cubic boron arsenide [No. 216] by DFT (PBEsol) => average high-frequency dielectric constant 9.869, directionally averaged long-wavelength refractive index 3.142, birefringence n∥ − n⊥ relative to the optic axis 0.000; vs observed: refractive index 3.04 (zincblende, at 908 nm)
PbSnZnCl6 [No. 149] by DFT (PBEsol) (remark: doubtful) => average high-frequency dielectric constant 5.018, directionally averaged long-wavelength refractive index 2.240
CdRh2O4 [Fd-3m] by DFT (PBEsol) (remark: doubtful) => average high-frequency dielectric constant 9.803, directionally averaged long-wavelength refractive index 3.131
wurtzite ZnSe [P63mc], -1.5% biaxial strain in the (0001) plane by DFT (PBEsol) (remark: doubtful) => average high-frequency dielectric constant 7.226, directionally averaged long-wavelength refractive index 2.688; vs observed: unstrained ZnSe (F-43m): electronic permittivity 5.7, refractive index 2.4 (at 2500 nm)
ordered Hf0.75Zr0.25S2 [No. 111] by DFT (PBEsol) (remark: doubtful) => average high-frequency dielectric constant 13.82, directionally averaged long-wavelength refractive index 3.717
chalcopyrite magnesium silicon phosphide, uniaxially strained by +1.6% along [001] by DFT (PBEsol) (remark: doubtful) => average high-frequency dielectric constant 8.835, directionally averaged long-wavelength refractive index 2.972; vs observed: unstrained MgSiP2 (I-42d): electronic permittivity 7.622 (single crystal, along c, ellipsometry)
ordered Ga0.2Al0.8Sb [No. 160] by r2SCAN+D3(BJ) (remark: doubtful) => average high-frequency dielectric constant 10.93, directionally averaged long-wavelength refractive index 3.306
LiCaP [P-62m] by DFT (PBEsol) (remark: doubtful) => average high-frequency dielectric constant 8.458
Ga3PAs2 [I-4m2], on the lattice of Al3PAs2 by DFT (PBE) (remark: doubtful) => average high-frequency dielectric constant 13.03, directionally averaged long-wavelength refractive index 3.610
tungsten trioxide [No. 167] by DFT (PBE) (remark: doubtful) => average high-frequency dielectric constant 9.573, directionally averaged long-wavelength refractive index 3.094; vs observed: WO3 (P21/c): electronic permittivity 5 (300 K), refractive index 2.5 (single crystal, 298 K, mean of principal indices, modified Chaulnes method)
InBN2 [No. 156] by DFT (PBE) (remark: doubtful) => average high-frequency dielectric constant 7.749
rosiaite-type calcium metaantimonate by DFT (PBEsol) => average high-frequency dielectric constant 3.700, directionally averaged long-wavelength refractive index 1.923, birefringence n∥ − n⊥ relative to the optic axis -0.216
delafossite RhCuO2, (0001)-plane biaxial strain: +3%, cell clamped out of plane by DFT (PBEsol) (remark: doubtful) => average high-frequency dielectric constant 12.18, directionally averaged long-wavelength refractive index 3.489
half-Heusler PtHfGe by DFT (PBE) (remark: doubtful) => average high-frequency dielectric constant 17.64, directionally averaged long-wavelength refractive index 4.199
Sr2ZnN2 [I4/mmm] by DFT (PBEsol) (remark: doubtful) => average high-frequency dielectric constant 6.451, directionally averaged long-wavelength refractive index 2.540
hexagonal LiO [P63/mmc], +0.75% biaxial strain in the (0001) plane by DFT-LDA => average high-frequency dielectric constant 3.198, directionally averaged long-wavelength refractive index 1.788, birefringence n∥ − n⊥ relative to the optic axis 0.327
SnCdTl2Te4 [No. 121] by DFT (PBE) (remark: doubtful) => average high-frequency dielectric constant 13.23, directionally averaged long-wavelength refractive index 3.638
wurtzite aluminum antimonide by DFT-LDA (remark: doubtful) => average high-frequency dielectric constant 11.59; vs observed: AlSb (F-43m): electronic permittivity 10.2 (optical dielectric constant)
ScInNP [No. 156], +1.5% (0001) biaxial strain by DFT (PBE) (remark: doubtful) => average high-frequency dielectric constant 8.961
GePN3 [No. 38] by PBE+D3(BJ) (remark: doubtful) => average high-frequency dielectric constant 4.826, directionally averaged long-wavelength refractive index 2.197
GeTiO4 [Cmmm] by DFT (PBE) (remark: doubtful) => average high-frequency dielectric constant 6.029
hafnium silicate [No. 216] by DFT (PBEsol) => average high-frequency dielectric constant 2.236, directionally averaged long-wavelength refractive index 1.495, birefringence n∥ − n⊥ relative to the optic axis 0.000; vs observed: HfSiO4 (phase not stated): electronic permittivity 3.8
zinc-blende GeC [F-43m], +2% biaxial strain in the (001) plane by DFT (PBEsol) => average high-frequency dielectric constant 8.166, directionally averaged long-wavelength refractive index 2.857, birefringence n∥ − n⊥ relative to the optic axis -0.052
In2YN3 [No. 164] by DFT (PBE) (remark: doubtful) => average high-frequency dielectric constant 10.00, directionally averaged long-wavelength refractive index 3.163
ordered AlP0.25As0.75 [No. 215], uniaxially strained by -2% along [001] by DFT (PBEsol) (remark: doubtful) => average high-frequency dielectric constant 9.216, directionally averaged long-wavelength refractive index 3.036
BaCd2P2 [P-3m1], -1.6% biaxial strain in the (0001) plane by DFT (PBE) (remark: doubtful) => average high-frequency dielectric constant 12.09, directionally averaged long-wavelength refractive index 3.477
monoclinic sodium hydroxide by PBE+D3(BJ) => average high-frequency dielectric constant 2.338, directionally averaged long-wavelength refractive index 1.529; vs observed: NaOH (orthorhombic, Cmcm): refractive index 1.457 (at 589 nm, least principal value)
BeS2 [No. 66] by DFT (PBEsol) (remark: doubtful) => average high-frequency dielectric constant 7.672, directionally averaged long-wavelength refractive index 2.770
Sn3SiO8 [Cmmm], +3% uniaxial strain along [001] by DFT (PBE) (remark: doubtful) => average high-frequency dielectric constant 4.732, directionally averaged long-wavelength refractive index 2.175
PdLi2O2 [No. 71], (100)-plane biaxial strain: +3%, cell clamped out of plane by r2SCAN+D3(BJ) => average high-frequency dielectric constant 4.774
antimony trisulfide [No. 12], (001)-plane biaxial strain: +3%, cell clamped out of plane by r2SCAN+D3(BJ) (remark: doubtful) => average high-frequency dielectric constant 8.745, directionally averaged long-wavelength refractive index 2.957; vs observed: unstrained Sb2S3 (amorphous): refractive index 2.943 (at 800 nm, ellipsometry); unstrained Sb2S3 (orthorhombic, Pnma): electronic permittivity 7.2 (in the basal plane)
3C-silicon carbide, (111)-plane biaxial strain: +2%, cell clamped out of plane by DFT-LDA => average high-frequency dielectric constant 7.095, directionally averaged long-wavelength refractive index 2.664, birefringence n∥ − n⊥ relative to the optic axis -0.032; vs observed: unstrained SiC (F-43m): electronic permittivity 6.52; unstrained SiC (α (4H or 6H)): size of the birefringence 0.043 (single crystal, at 589 nm); unstrained SiC (β (zincblende), F-43m): refractive index 2.64